DFT results

* MnAu2Al [Fm-3m]: RPBE net magnetic moment μ 0.98 μ_B/atom [expt.: saturation moment per atom = 1.05 μB (L2_1)]
* ZnMgO$_2$ [R-3m]: RPBE+D3 theoretical min. direct gap 2.823 eV [expt.: ZnMgO2 (alloy, P63mc): band gap = 4.5 eV (film)]
* orthorhombic GeS, free-standing 2D crystal, number of layers: 1: HSE06@PBE ionization energy 5.47 eV [expt.: GeS (orthorhombic layered, Pnma): ionisation energy = 5.74 eV (XPS)]
* RuIr2NiSi8 [Cmmm]: PET-OMat-S (machine-learned potential) incompressibility 165 GPa
* theta-Al$_2$O$_3$, (001) surface plane, 10.9 Å slab: LDA ionization energy 6.92 eV
* Ga4Al2N5P [P3m1], neutral N vacancy (site 3 of 5), 36-atom cell, from the pure elements: r²SCAN+SOC (remark: doubtful: it includes the strain energy of another functional's geometry) defect formation energy 3.53 eV
* Al$_{10}$CuLiO$_{16}$ [P2/m], neutral vacant O site (site 1 of 6), 28 atoms per supercell: PBEsol average outward displacement of the defect's nearest neighbors -0.030 angstrom, greatest distance moved by any host atom 0.147 angstrom
* Cu$_2$Pt [I4/mmm]: MACE-MPA-0 (machine-learned potential) (remark: doubtful: it relaxed to a cell whose proportions differ from the given one's by over 8%) volume per atom 13.4 Å³ per atom
* B20 CoSi [P213], (001) surface, 4.4 Å film: PBEsol workfunction 4.73 eV [expt.: CoSi (P213): work function = 4.87 eV (polycrystal)]
* SiTe$_2$ [I-42d], (110) surface plane, 11.1 Å slab: PBE0@PBE ionization energy 6.29 eV
* HfWO4 [P21/c]: PBE DOS within ~0.4 eV of E$_F$ 0.537 states/eV per atom
* Al$_4$GaInN$_6$ [P3m1]: PBE theoretical max. energy gap near E$_F$ 1.270 eV, theoretical ε(lowest unoccupied) − ε(highest occupied) 1.270 eV
* In$_3$Sc$_5$N$_8$ [Cmm2]: PBEsol heat of formation -1.21 eV/atom
* K$_2$ClI [R-3m], (11-20) surface plane, 9.1 Å slab: HSE06@PBE theoretical bandgap energy 4.70 eV
* Ta$_2$ZrC$_3$ [Immm], (001) surface plane, 14.5 Å slab: r2SCAN workfunction 4.23 eV
* TiZrHf$_2$O$_8$ [I-42m], neutral vacant Hf site, 24 atoms per supercell, pure elements as reference: LAK (remark: doubtful: it includes the strain energy of another functional's geometry) defect formation energy 16.61 eV
* HgZnS$_2$ [P-4m2]: PBEsol mass density 6.187 g/cm^3, mean distance to the closest neighbouring atom 2.387 angstrom, average distance between Zn and its 4 nearest neighbours 2.338 angstrom, average distance between Hg and its 4 nearest neighbours 2.534 angstrom
* SnTiTe$_4$ [P3m1], Nb replacing Ti, 1 out of 4: PBE+D3(BJ) DOS within ~0.4 eV of E$_F$ 0.633 states/eV per atom
* CaH4CdO4, sheet: PBE EA 1.73 eV
* TaNbP2 [Cm]: r2SCAN a 11.90 angstrom, cell parameter along the b axis 3.326 angstrom, c-axis lattice parameter 10.01 angstrom
* Zn$_4$MgSSe$_4$ [R3m]: HSE06@PBE theoretical max. energy gap near E$_F$ 2.449 eV, theoretical ε(lowest unoccupied) − ε(highest occupied) 2.449 eV
* HfTaNbC3 [P3m1], (11-20) surface, 8.0 Å film: r2SCAN (remark: doubtful: it includes the strain energy of another functional's geometry) surface energy γ 3.55 J/m2
* NaScAg2As2 [P-62m]: PBE heat of formation -0.54 eV/atom
* Ru$_2$NbTi [Fm-3m], (110) surface plane, 8.7 Å slab: PBEsol (remark: doubtful) DOS within ~0.2 eV of E$_F$ 0.714 states/eV per atom
* InSbTe3 [R3m], sheet, 2 layers: LDA (remark: doubtful) workfunction 4.83 eV
* MgCdTi2O6 [R3], neutral Cd-on-Ti antisite (site 1 of 2), 40-atom cell, from the pure elements: PBEsol defect formation energy 10.01 eV
* Ti$_3$HfN$_2$ [Amm2], (010) surface plane, 10.4 Å slab: PBEsol surface energy γ 2.42 J/m2
* AlGaNiRu [P4mm], (110) surface plane, 8.4 Å slab: PBE workfunction 4.77 eV
* Hg$_2$SSe [P3m1], (11-20) surface plane, 8.5 Å slab: HSE06 theoretical bandgap energy 1.67 eV
* Na2SeO [P4/mmm], neutral Se vacancy, 32-atom cell: LDA (VWN) (remark: doubtful: the average over energy may be far from the value at the Fermi level itself, and can even change the other way) DOS within ~0.4 eV of E$_F$ 0.501 states/eV per atom
* Ti$_3$HfN$_4$ [Pm-3m], neutral O interstitial, 32 atoms per supercell, pure elements as reference: r2SCAN defect formation energy 0.92 eV
* Ca$_4$Sb$_2$Se [P-6m2], Sn replacing Sb, Sn doping level: 25%: PBEsol theoretical ε(lowest unoccupied) − ε(highest occupied) 0.000 eV